Calculated properties

formula	symmetry	system	experiment	method	remark	top optical phonon [cm-1]
Cu4CaBaSi4	#65	on the lattice of BaCaAu4Si4	-	DFT-PBEsol	without LO-TO splitting	282
SnInNiPd	#216	-	-	SevenNet-0 (machine-learned potential)	without LO-TO splitting	120
TiLaSi3	#194	-	-	PET-OMAD-S (machine-learned potential)	without LO-TO splitting	453
2H-TaS2	#194	-	highest zone-centre phonon 400 cm⁻¹ (2H, Raman spectroscopy)	HSE06+D3(BJ)	without LO-TO splitting	422
Ge2SeTe	#25	-	-	DFT-PBEsol	without LO-TO splitting	152
GaCuBeTe3	#8	-	-	DFT-PBEsol	without LO-TO splitting	467
Ti3Ge	Pm-3n	-	-	DFT-PBEsol	without LO-TO splitting	333
NaH2N	#113	-1.5% biaxial strain in the (001) plane	unstrained NaH2N (Fddd): highest zone-centre phonon 3258 cm⁻¹ (powder, 295 K, Raman spectroscopy)	PET-OMat-S+D3(BJ) (machine-learned potential)	without LO-TO splitting	3299
CsSbS2	#166	-	-	vdW-DF-C09	without LO-TO splitting	253
Na2K2SiO4	#12	-	-	DFT-PBEsol	without LO-TO splitting	655
Pd2Nb5Hf	#71	-2% biaxial strain in the (100) plane	-	DFT-PBEsol	without LO-TO splitting	235
dhcp Pd	#194	-	-	DFT-HSE06	without LO-TO splitting	216